Compound  Symmetry  Functional  Remark  Result  experiment
Y3Rh2Cu2Zn4  Immm  r2SCAN  -  mean atomic volume 18.0 A^3/atom  -
GaSb with 45% GaAs, doped with 10^17.8 cm⁻³ Zn, grown at 450 °C with anion share 0.5 and 10^−1 bar of hydrogen, annealed at 450 °C  -  VASP (PBEsol with hybrid band edges)  in holes, at the solubility limit  log10 of the doping limit in cm⁻³ 19.64  -
ScI2  P-3m1  r2SCAN+rVV10  -  volumetric mass density 5.00 g/cm^3; energy of cohesion 3.66 eV atom⁻¹; N(E_F) 0.61 per eV per atom  -
PrPt6B2  R-3m  r2SCAN  4f moments left out  net magnetic moment μ 0.00 μB/atom  -
MgNiGe  Pnma, #62  r2SCAN  -  mean atomic volume 14.9 A^3/atom  volume = 15.25 Å³/atom (293 K, diffraction)
BAs doped to 10^19.42 cm⁻³ with beryllium, grown at 775 °C in 10^−3 bar of hydrogen with the anion chemical potential a fraction 0.5 of the way from the anion-poor to the anion-rich limit, and subsequently annealed at 575 °C  -  HSE (25% exact exchange, 33% in cubic BN) defect energies in mass action  -  base-10 logarithm of the hole concentration per cm³ 19.42; supersaturation in energy terms 0.324 eV  -
ZrCu4Al8  I4/mmm, #139  BEEF-vdW  -  net magnetic moment μ 0.00 μB/atom  -
Cs2PdPt2S4  Fmmm  r2SCAN  -  mean atomic volume 27.3 A^3/atom  -
B2 YAu  Pm-3m  PBE  -  theoretical E_g 0.00 eV  -
BaO  P63/mmc  r2SCAN  -  theoretical E_g 2.77 eV  BaO (Fm-3m): band gap = 4.2 eV (single crystal)
Si: the Si(001) surface with 4 O and 1 H added, structure 2d3d45  -  Ours   (PBEsol)  -  energy change from the start -7.01 eV  -
Pt on AO-ended SrTiO3 at +0% strain  -  Ours   (PBEsol)  -  equivalent dead-layer thickness 0.472 Å of SiO₂; n-type Schottky barrier height 0.297 eV  -